Simulation summary

costibite CoSbS [Pmn21] by PET-OMat-S (machine-learned potential) -> mean atomic volume 17.2 Å^3/atom; vs measured: volume = 17.15 Å³/atom (diffraction)
C [R-3m], initial space group R-3m, form 1 by optB88-vdW -> mean atomic volume 9.0 Å^3/atom; vs measured: C (Fd-3m): volume = 5.67 Å³/atom (303 K, diffraction)